Computed values

According to r2SCAN, trigonal InNaSiF$_6$ (space group P312) has a volume of 16.1 A^3/atom.
At the MS-B86bl level, orthorhombic Ag$_2$Cu$_3$Sr (space group Imm2) shows a formation energy of 0.06 eV per atom.
At the r2SCAN level, monoclinic Al$_2$In$_2$PAs$_3$ (space group Cm) (remark: doubtful) shows a mean electronic dielectric constant ε$_∞$ of 9.291 and a directionally averaged long-wavelength refractive index of 3.048.
At the PET-OMat-S (machine-learned potential) level, AlB2N3 (space group Cmc21) shows a volume of 7.3 A^3/atom.
At the r2SCAN level, orthorhombic B$_3$N$_2$P (space group C222) (at 1.5 GPa) shows a lattice parameter a of 3.957 Å, a b lattice parameter of 11.82 Å, a unit cell dimension c of 3.955 Å, a crystallographic density D$_x$ of 3.283 g/cm^3, an avg. NN distance r$_{NN}$ of 1.674 Å and a shortest B nearest-neighbour distance of 1.628 Å.
At the GFN1-xTB (tight binding) level, rhombohedral AlB$_3$As$_4$ (space group R3m) (at 4 GPa) shows a N(E) within ~0.2 eV of E$_F$ of 0.063 states/eV per atom.
According to PET-OMat-S (machine-learned potential), IrNi2MgB (space group P4/mmm) has a volume of 12.3 A^3/atom.
At the LDA level, orthorhombic ZnLu$_2$Sb (space group Amm2) shows a volume of 22.2 A^3/atom.
At the PET-OMat-S (machine-learned potential) level, Ru2PtCuAl2 (space group C2) shows a modulus of rigidity (Hill average) of 76.89 GPa, a polycrystalline Young's modulus (Hill) of 203.5 GPa, a Poisson's ratio (Voigt–Reuss–Hill average) of 0.323, a v$_L$ (polycrystal) of 5.377 km s⁻¹, an isotropic aggregate V$_S$ of 2.747 km s⁻¹ and a Debye temperature from elastic constants of 380.3 K.
According to PBEsol, orthorhombic Ca$_4$Cu$_4$As$_2$BiSb (space group Imm2) has a N(E) within ~0.4 eV of E$_F$ of 0.245 states/eV per atom, a modulus of rigidity (Hill average) of 37.20 GPa, a polycrystalline Young's modulus (Hill) of 92.67 GPa, a highest Γ-point phonon frequency of the simulation cell of 253.2 1/cm, a Poisson's ratio (Voigt–Reuss–Hill average) of 0.246 and a v$_L$ (polycrystal) of 4.360 km s⁻¹.
According to HSE06+D3(BJ), triclinic TiZrHfTeS$_5$ (space group P1) has a theoretical band gap of 0.76 eV.
According to HSE12+SOC, monoclinic GaIn$_2$P$_2$As (space group Cm) has a theoretical minimum vertical band gap of 1.396 eV.
According to r2SCAN+SOC, tetragonal Au$_4$Hf (space group I4/m) (+1% uniaxial strain along [001]) has a volume of 17.7 A^3/atom.
At the PBEsol level, rhombohedral Al$_3$In$_5$As$_8$ (space group R3m) (on the lattice of In5Al3P8) shows a theoretical minimum vertical band gap of 0.646 eV.
At the BEEF-vdW level, orthorhombic Al$_2$GaB$_2$N$_5$ (space group Imm2) (remark: doubtful: it includes the strain energy of another functional's geometry) shows a formation energy of -0.81 eV per atom.
According to HSE06, SrAg2Te2 (space group I4/mmm) has a theoretical minimum vertical band gap of 1.280 eV.
At the PBEsol level, orthorhombic Si$_5$C (space group Imm2) (at 6 GPa) (remark: doubtful) shows a resistivity ρ at 300 K of 53.3 μΩ cm.
At the HSE06+BSE level, Mg3BeP2N6 (space group P1) shows an electron–hole binding energy of the lowest direct excitonic state of 0.513 eV, a lowest bright exciton energy of 5.604 eV and a n at 589 nm including e–h interaction of 2.129.
According to r2SCAN, Sr2ZrTiO6 (space group C2/m) has a formation energy of -3.56 eV per atom.
At the LDA level, rhombohedral Sn$_2$Pd$_2$AuSb (space group R$\bar{3}$m) (on the lattice of AuIn2Sn2Sb) (remark: doubtful) shows a N(E) within ~0.2 eV of E$_F$ of 0.546 states/eV per atom.
According to HSE06, monoclinic Al$_3$InP$_2$Sb$_2$ (space group Cm) (-1% biaxial strain in the (001) plane) has a maximum distance from Al to its first-shell neighbors of 2.682 Å and a strain along the (001) plane normal of 0.811 %.
At the HSE06 level, Pt3Cd (space group P4/mmm) shows a theoretical band gap of 0.00 eV.
At the PET-MAD-S 1.6 (machine-learned potential) level, Mo6BGe2 (space group P-31m) shows a modulus of rigidity (Hill average) of 56.62 GPa, a polycrystalline Young's modulus (Hill) of 150.1 GPa, an elastic constant C$_{11}$ of 205.9 GPa, an elastic constant C$_{12}$ of 61.46 GPa, an elastic constant C$_{13}$ of 149.7 GPa and an elastic constant C$_{33}$ of 267.2 GPa.
At the PBEsol level, In2GaAlP4 (space group I-42m) shows a theoretical band gap of 1.32 eV. Experiment gives Al0.25Ga0.25In0.5P (alloy, F-43m) a band gap of 2.25 eV (disordered alloy, at direct-indirect crossover composition).
According to PBEsol, Rh2O3(II)-type diindium trioxide (+4.5% biaxial strain in the (001) plane, other dimensions held) has an energy difference ΔE with respect to the unstrained lattice of 55.35 meV per atom and a direction-averaged in-plane stress σ$_{ip}$ (positive for tension) of 14.35 GPa.
According to HSE06, trigonal Al$_3$GaAsP$_3$ (space group P3m1) has a formation energy of -0.65 eV per atom.
According to PBEsol+D3, CuInTe2 (space group I-42d) (-1.5% biaxial strain in the (110) plane) has a volume of 28.1 A^3/atom. Experimentally, unstrained CuInTe2 (I-42d) has a volume of 29.33 Å³/atom (diffraction).
According to PBEsol, orthorhombic FeTiB$_2$ (space group Amm2) has a Poisson's ratio (Voigt–Reuss–Hill average) of 0.209, a v$_L$ (polycrystal) of 9.045 km s⁻¹, an isotropic aggregate V$_S$ of 5.487 km s⁻¹ and a Debye temperature from elastic constants of 866.9 K.
According to r2SCAN, MnP-type NiSi (space group Pnma) (+2.25% uniaxial strain along [010], other dimensions held) has a N(E) within ~0.2 eV of E$_F$ of 0.256 states/eV per atom, an energy difference ΔE with respect to the unstrained lattice of 4.960 meV per atom and an axial stress under uniaxial loading (tensile positive) of 5.855 GPa.
At the PET-OMat-S (machine-learned potential) level, orthorhombic RhIrLa (space group Imma) shows a lowest zone-centre optic mode frequency (negative when imaginary) of 45.36 1/cm.
At the rVV10 level, monoclinic SnZrTiS$_6$ (space group Cm) (-0.8% biaxial strain in the (001) plane) (remark: without LO-TO splitting) shows a maximum zone-center phonon frequency (no LO-TO splitting) of 344 1/cm.
According to SCAN, K3TaO8 (space group I-42m) has a theoretical minimum vertical band gap of 4.015 eV.